## Ti5CN4 (I4/m, No. 87)
MACE-MPA-0 (machine-learned potential) results
Voigt–Reuss–Hill shear modulus: 196.2 GPa
VRH Young's modulus: 474.9 GPa
single-crystal elastic constant C11: 550.9 GPa
single-crystal elastic constant C12: 141.6 GPa
single-crystal elastic constant C13: 121.7 GPa
single-crystal elastic constant C33: 588.6 GPa
measured: Ti5CN4 (alloy, Fm-3m): Young's modulus = 451 GPa (298 K, sound velocity)

## B3PAsSb (P3m1, No. 156)
DFT (LDA) results
Voigt–Reuss–Hill shear modulus: 117.1 GPa
VRH Young's modulus: 273.7 GPa
single-crystal elastic constant C11: 301.9 GPa
single-crystal elastic constant C12: 58.61 GPa
single-crystal elastic constant C13: 45.31 GPa